DFT results

crystal, space group, system, method, remark, result, experimental value
Cd3Hg2ZnTe6, P1, "neutral F interstitial, 36-atom cell", HSE, -, calculated width of the largest electronic gap close to EF 1.107 eV; calculated occupied-unoccupied gap 0.000 eV, -
Rb2CaNiF6, Fm-3m, "neutral F vacancy, 30-atom cell", r²SCAN+rVV10, -, calculated width of the largest electronic gap close to EF 1.144 eV; calculated occupied-unoccupied gap 1.144 eV, -
Mg2SiO4, "P-3m1, no. 164", "Pd dopant on a Mg site (PdMg) (site 1 of 2), 1 in 8", DD-r²SCANH, -, calculated width of the largest electronic gap close to EF 5.953 eV; calculated occupied-unoccupied gap 5.953 eV; M_tot per cell 2 μ_B; maximum site-projected spin moment 1.634 μ_B, undoped Mg2SiO4 (Pnma): optical gap 8.4 eV (optical absorption and reflectivity)
KNaWO2F4, P4/nmm, "N substituting for O (site 1 of 2), 25% N", HSE, -, calculated width of the largest electronic gap close to EF 2.390 eV; calculated occupied-unoccupied gap 2.390 eV; M_tot per cell 1 μ_B; maximum site-projected spin moment 0.542 μ_B, -
ScAgZrS4, "Imma, no. 74", "Cl dopant on a S site (ClS) (next to 1 Ag, 2 Sc and 1 Zr), 1 in 16", HSE, -, calculated width of the largest electronic gap close to EF 1.441 eV; calculated occupied-unoccupied gap 0.000 eV, -
LiCaSb, "Pnma, no. 62", "Ni dopant on a Li site (NiLi), 1 in 8", HSE, doubtful, calculated width of the largest electronic gap close to EF 0.869 eV; M_tot per cell 1 μ_B, -
ScIn3S6, "P21/m, no. 11", "Sn dopant on a Sc site (SnSc), 1 in 4", optPBE-vdW, -, calculated width of the largest electronic gap close to EF 0.716 eV; calculated occupied-unoccupied gap 0.000 eV, -
In2SnO5, "Cmcm, no. 63", "Ga dopant on an In site (GaIn), 1 in 8", PBE0, -, calculated width of the largest electronic gap close to EF 3.815 eV; calculated occupied-unoccupied gap 3.815 eV, -
Zr2TiS3Se3, -, "Sn substituting for Zr (next to 3 S and 3 Se) in a sheet, 1 in 6", HISS, -, calculated width of the largest electronic gap close to EF 1.128 eV; calculated occupied-unoccupied gap 1.128 eV, -
CaMn2NAs, "Cmcm, no. 63", "neutral B interstitial (B_i), 30-atom cell", PBE0, -, calculated width of the largest electronic gap close to EF 1.202 eV; calculated occupied-unoccupied gap 1.202 eV; M_tot per cell 1 μ_B; maximum site-projected spin moment 3.633 μ_B, -
ordered ZnSe0.2Te0.8, "Cm, no. 8", "neutral Te-site vacancy (VTe) (site 2 of 4), 30-atom cell", GW (G0W0@r²SCAN), -, calculated width of the largest electronic gap close to EF 2.093 eV; calculated occupied-unoccupied gap 2.093 eV, -
CaZnO2, "P3121, no. 152", "Ga dopant on a Zn site (GaZn), 1 in 9", SOGGA11, -, calculated width of the largest electronic gap close to EF 2.568 eV; calculated occupied-unoccupied gap 0.000 eV, -